Task: estimate the DFT (r2SCAN) result for a neutral Cu interstitial (Cu_{i}) in ordered Cd0.375Hg0.5Zn0.125S [Pm] (simulation box of 32 atoms).
Answer: theoretical largest gap near E_F 0.641 eV and theoretical energy gap between occupied and unoccupied states 0.000 eV

Task: estimate the DD-r²SCANH result for a neutral Mg interstitial in Mg3CdZn2O6 [C222] (24-atom cell).
Answer: theoretical largest gap near E_F 2.841 eV and theoretical energy gap between occupied and unoccupied states 2.841 eV

Q: What does LC-ωPBE give for Cs2Cd2OSe2 [C2/m]?
A: The theoretical largest gap near E_F is 7.189 eV and the theoretical energy gap between occupied and unoccupied states is 7.189 eV.

In experiments on HgO (Pnma), the band gap is 2.15 eV (300 K).
Task: estimate the evGW0@r²SCAN result for hexagonal mercuric oxide.
Answer: theoretical largest gap near E_F 2.667 eV and theoretical energy gap between occupied and unoccupied states 2.667 eV

Q: What does r²SCAN+D4 give for In substituting for Bi (next to 2 S and 4 Te) in Bi2Sb4STe8 [P1] (1 in 4)?
A: The theoretical largest gap near E_F is 0.593 eV and the theoretical energy gap between occupied and unoccupied states is 0.593 eV.

When LiO (P63/mmc) is measured, the optical gap is 3.0 eV (powder, 295 K, UV/Vis diffuse reflectance).
Q: What does DD-RSH-CAM give for lithium peroxide [P-6m2]?
A: The theoretical largest gap near E_F is 7.047 eV and the theoretical energy gap between occupied and unoccupied states is 7.047 eV.

In experiments on undoped SiO2 (amorphous, fused silica), the band gap is 9.0 eV (298 K).
Q: What does DFT (PBEsol) give for Nb substituting for Si in SiO2 [P6322] (1 in 12) (remark: doubtful: the cell's symmetry or starting geometry may have kept it from a lower structure)?
A: The theoretical largest gap near E_F is 4.446 eV and the theoretical energy gap between occupied and unoccupied states is 0.000 eV.

Q: What does hybrid DFT (HSE06) give for a neutral Mn vacancy in NaMnSi2O6 [C2/c] (40-atom cell)?
A: The theoretical largest gap near E_F is 1.671 eV, the theoretical energy gap between occupied and unoccupied states is 1.671 eV, the total magnetization of the cell is 9 Bohr magnetons and the largest local magnetic moment (spin contribution) is 2.717 Bohr magnetons.

Task: estimate the N12 result for NiHgF6 [R-3].
Answer: theoretical largest gap near E_F 1.333 eV and theoretical energy gap between occupied and unoccupied states 1.333 eV

Task: estimate the hybrid DFT (HSE06) result for ScZnCrO4 [Imma].
Answer: theoretical largest gap near E_F 4.439 eV, theoretical energy gap between occupied and unoccupied states 4.439 eV and largest local magnetic moment (spin contribution) 2.582 Bohr magnetons

In the lab, MnWO4 (P2/c) shows an ordered moment of 4.6 μB (for Mn, at a low temperature, by neutron powder diffraction, on a polycrystal).
Q: What does hybrid DFT (HSE06) give for manganese tungstate [Cmcm] (remark: not the ground state)?
A: The theoretical largest gap near E_F is 4.029 eV, the theoretical energy gap between occupied and unoccupied states is 4.029 eV and the largest local magnetic moment (spin contribution) is 4.406 Bohr magnetons.

Task: estimate the RS-DDH result for Sc4Al4SO11 [P1] (far configuration).
Answer: theoretical largest gap near E_F 6.120 eV and theoretical energy gap between occupied and unoccupied states 6.120 eV

Task: estimate the DFT-LDA result for a C substitutional on N (C_{N}) (site 2 of 8) in ordered Sc0.5In0.5N [R3m] (1/24 substitution).
Answer: theoretical largest gap near E_F 0.494 eV and theoretical energy gap between occupied and unoccupied states 0.000 eV

Q: What does hybrid DFT (HSE06) give for a neutral S vacancy (V_{S}) (site 2 of 4) in ordered Cd0.75Zn0.25S [Cc] (simulation box of 32 atoms)?
A: The theoretical largest gap near E_F is 2.502 eV and the theoretical energy gap between occupied and unoccupied states is 2.502 eV.

Q: What does hybrid DFT (HSE06) give for a Sc substitutional on Hf (Sc_{Hf}) in hafnium pyrovanadate [Pa-3] (1/4 substitution)?
A: The theoretical largest gap near E_F is 3.932 eV, the theoretical energy gap between occupied and unoccupied states is 0.000 eV, the total magnetization of the cell is 1 Bohr magnetons and the largest local magnetic moment (spin contribution) is 0.083 Bohr magnetons.

Q: What does hybrid DFT (HSE06) give for a neutral Sc vacancy (V_{Sc}) in Sc3IrO6 [R-3] (simulation box of 40 atoms)?
A: The theoretical largest gap near E_F is 1.746 eV, the theoretical energy gap between occupied and unoccupied states is 1.240 eV, the total magnetization of the cell is 1 Bohr magnetons and the largest local magnetic moment (spin contribution) is 0.561 Bohr magnetons.